Calculations on NiCoMnMo4B7N7SeS7Cl6 in P-3 with DFT-HSE06 yield a theoretical minimum direct band gap of 1.86 eV. Calculations on FeP3N6 in P43212 with r2SCAN+rVV10 yield a theoretical minimum direct band gap of 1.05 eV. Calculations on InRhTiO5 in P21/c with DFT-r2SCAN yield a theoretical minimum direct band gap of 1.47 eV. With DFT-r2SCAN, we obtain for Ba3YN3 in P21/c a theoretical minimum direct band gap of 1.17 eV. Calculations on BiMnO4 in I41/amd with DFT-HSE06 yield a theoretical minimum direct band gap of 2.16 eV. With DFT-r2SCAN, we obtain for cuprite-type gold(I) oxide a theoretical minimum direct band gap of 0.27 eV. Calculations on Ca5La2O6 in R-3m with r2SCAN0 yield a theoretical minimum direct band gap of 0.81 eV, a volumetric mass density of 4.52 g/cm^3 and an energy relative to competing phases of 84 meV atom⁻¹. With DFT-r2SCAN, we obtain for AgTiVO5 in C2/m a theoretical minimum direct band gap of 1.50 eV. Calculations on Rb2CoO3 in Cmce with DFT-HSE06 yield a theoretical minimum direct band gap of 3.14 eV, a volumetric mass density of 3.98 g/cm^3 and an energy relative to competing phases of -13 meV atom⁻¹. Calculations on CaSiP2 in I-42d with DFT-HSE06 yield a theoretical minimum direct band gap of 2.27 eV. Calculations on infinite-layer SrCuO2 in P4/mmm with DFT-HSE06 yield a theoretical minimum direct band gap of 2.74 eV, a volumetric mass density of 5.75 g/cm^3 and an energy relative to competing phases of 27 meV atom⁻¹. In experiments on SrCuO2 (Cmcm), the optical gap is 1.42 eV (roughly, for light polarised along the Cu–O chains, at 300 K, by optical absorption and photoreflectance, on a single crystal) and the density is 5.32 g/cm³ (single crystal, X-ray density). With DFT-r2SCAN, we obtain for Bi2O3 (bismuth(III) oxide) in P64 a theoretical minimum direct band gap of 3.24 eV. Experiment gives Bi2O3 (β, tetragonal, P-421c) a band gap of 2.58 eV. Calculations on Mg2SiO4 in Cmc21 with DFT-HSE06 yield a theoretical minimum direct band gap of 6.75 eV. Experimentally, Mg2SiO4 (forsterite, Pnma) has a band gap of 7.8 eV. Calculations on ZnTe (zinc telluride) in R3m with HSE06+D3 yield a theoretical minimum direct band gap of 2.45 eV, a volumetric mass density of 5.82 g/cm^3 and an energy relative to competing phases of 6 meV atom⁻¹. Measurements on ZnTe (F-43m) find a band gap of 2.26 eV. Measurements on ZnTe (zincblende, F-43m) find a density of 5.636 g/cm³. Calculations on MgHg3O4 in C2 with r2SCAN+rVV10 yield a theoretical minimum direct band gap of 1.78 eV. With DFT-r2SCAN, we obtain for Mg3NbO5 in P1 (no spin) a theoretical minimum direct band gap of 1.03 eV.